Simulation summary

Q: What does WC give for MoFeB2 (I41md)?
A: The calculated electronic band gap is 0.00 eV.

Task: estimate the HSE03 result for YSc2N3 (P-3m1, trigonal) (remark: doubtful: the step to a band edge, which was taken from another method's bands, may not hold here).
Answer: calculated electronic band gap 0.73 eV

In experiments on NaI (Fm-3m), the optical gap is 5.6 eV (lowest absorption peak).
Q: What does DFT-HSE06 give for rock-salt sodium iodide?
A: The calculated electronic band gap is 4.89 eV.

Measurements on unstrained GaAs0.5P0.5 (alloy, F-43m) find a band gap of 2.05 eV.
Task: estimate the revPBE+D3 result for ordered GaAs0.5P0.5 (Cm, monoclinic) (+2% axial strain along [001] at fixed cross-section).
Answer: calculated electronic band gap 1.07 eV

Q: What does TPSS give for TaMo4 (Fmmm)?
A: The calculated electronic band gap is 0.00 eV.

Q: What does DFT-PBEsol give for a two-dimensional (2D) nanosheet of titanium nitride iodide (TiNI) (uniaxial strain ε_xx = +1%, x ∥ shortest lattice vector)?
A: The calculated electronic band gap is 0.00 eV.

In the lab, SiO2 (amorphous, fused silica) shows a band gap of 9.0 eV (298 K).
Task: estimate the DFT-PBEsol result for fluorite-type silicon(IV) oxide (Fm-3m, cubic).
Answer: calculated electronic band gap 1.91 eV

Measurements on unstrained ScTlS2 (P63/mmc) find a band gap of 1.51 eV (optical).
Q: What does DFT-PBEsol give for ScTlS2 (P63/mmc, hexagonal) (biaxially strained by -2% in the (10-10) plane)?
A: The calculated electronic band gap is 0.61 eV.

Q: What does GW (G0W0@PBE) give for In3GaSe3S (P3m1, trigonal) (at 8 GPa)?
A: The calculated electronic band gap is 1.24 eV.

Q: What does HSE06@PBE give for InGa2AlS6 (R3, rhombohedral)?
A: The calculated electronic band gap is 2.03 eV.

As measured, In0.5Al0.5N (alloy, wurtzite, P63mc) has an optical gap of 2.56 eV (film, sputtered on sapphire, degenerate n-type 10^20-10^21 cm-3, Burstein-Moss shifted).
Q: What does GW (G0W0@PBE) give for ordered In0.5Al0.5N (P3m1, trigonal) (ε_[0001] = -4.5%, uniaxial)?
A: The calculated electronic band gap is 2.17 eV.

Experimentally, unstrained AlP (zincblende, F-43m) has a band gap of 2.45 eV (298 K, indirect).
Q: What does GW (G0W0@PBE) give for cubic aluminum monophosphide (biaxially strained by -2.4% in the (110) plane)?
A: The calculated electronic band gap is 1.99 eV.

In the lab, SnO2 (P42/mnm) shows a band gap of 3.7 eV (n-type).
Q: What does DFT-r2SCAN give for rutile tin(IV) oxide (P42/mnm, tetragonal) (Pnnm before geometry optimization)?
A: The calculated electronic band gap is 1.77 eV.

Q: What does DFT-HSE06 give for a sheet of WMoTe4 (-1.6% biaxial strain in its plane)?
A: The calculated electronic band gap is 1.63 eV.

In experiments on Si (Fd-3m), the band gap is 1.14 eV (diamond, 298 K).
Task: estimate the DFT-HSE06 result for diamond cubic elemental silicon (Fd-3m, cubic).
Answer: calculated electronic band gap 1.17 eV

Experiment gives unstrained GeSe (orthorhombic, Pnma) a band gap of 1.16 eV.
Q: What does GLLB-SC give for orthorhombic germanium(II) selenide (biaxially strained by -0.8% in the (100) plane)?
A: The calculated electronic band gap is 1.03 eV.

Q: What does WC give for V2Se5 (I4/mmm, tetragonal)?
A: The calculated electronic band gap is 0.00 eV.

Q: What does mBJ give for Pb2HfSnO6 (Pmm2, orthorhombic)?
A: The calculated electronic band gap is 3.54 eV.

Task: estimate the DFT-r2SCAN result for Ti4W3IrSi8 (Pm, monoclinic) (ε_[010] = +2%, uniaxial).
Answer: calculated electronic band gap 0.00 eV

Task: estimate the DFT-r2SCAN result for ordered Hf0.25Ti0.75O2 (Immm, orthorhombic) (biaxially strained by +1.2% in the (001) plane).
Answer: calculated electronic band gap 2.31 eV

Q: What does DFT-PBEsol give for Al3As2P (P3m1, trigonal)?
A: The calculated electronic band gap is 1.26 eV.

Q: What does DFT-PBE give for Cs4WTeO6 (P3, trigonal)?
A: The calculated electronic band gap is 2.33 eV.

Q: What does HSE06@PBE give for CsGeBr2I (Amm2, orthorhombic)?
A: The calculated electronic band gap is 1.31 eV.

Task: estimate the DFT-PBEsol result for LiAu3 (I4/mmm, tetragonal) (+2.25% (001) biaxial strain, out-of-plane dimension fixed).
Answer: calculated electronic band gap 0.00 eV

Task: estimate the DFT-PBE result for ScInO3 (R3c, rhombohedral) (biaxially strained by +2.4% in the (0001) plane).
Answer: calculated electronic band gap 2.77 eV

Q: What does PBE0@PBE give for Ga2AlAs3 (P3m1, trigonal)?
A: The calculated electronic band gap is 2.18 eV.

Task: estimate the SCAN result for AuNiSn2 (P-6m2, hexagonal).
Answer: calculated electronic band gap 0.00 eV

Task: estimate the DFT-PBEsol result for Zr2GeSiO8 (P-4m2, tetragonal).
Answer: calculated electronic band gap 4.79 eV

Experiment gives unstrained Se (P3121) a band gap of 1.89 eV (300 K).
Q: What does PBE+D3(BJ) give for trigonal elemental selenium (ε_[0001] = -2%, uniaxial)?
A: The calculated electronic band gap is 0.62 eV.

Experiment gives LiNbO3 (R3c) at ambient pressure an optical gap of 3.79 eV.
Task: estimate the HSE06@PBE result for paraelectric lithium metaniobate (at 2.5 GPa).
Answer: calculated electronic band gap 4.58 eV

In experiments on unstrained SnS2 (4-layer polytype, P63mc), the band gap is 2.22 eV (optical absorption).
Task: estimate the GW (G0W0@PBE) result for 4H-stannic sulfide (P63mc, hexagonal) (biaxially strained by -0.8% in the (0001) plane) (remark: doubtful: the step to a band edge, which was taken from another method's bands, may not hold here).
Answer: calculated electronic band gap 1.88 eV

Task: estimate the DFT-PBEsol result for CoZnTe2 (P-4m2, tetragonal) (biaxially strained by +1.5% in the (001) plane) (remark: doubtful: the gap is so narrow that the bands may be crossed or inverted).
Answer: calculated electronic band gap 0.06 eV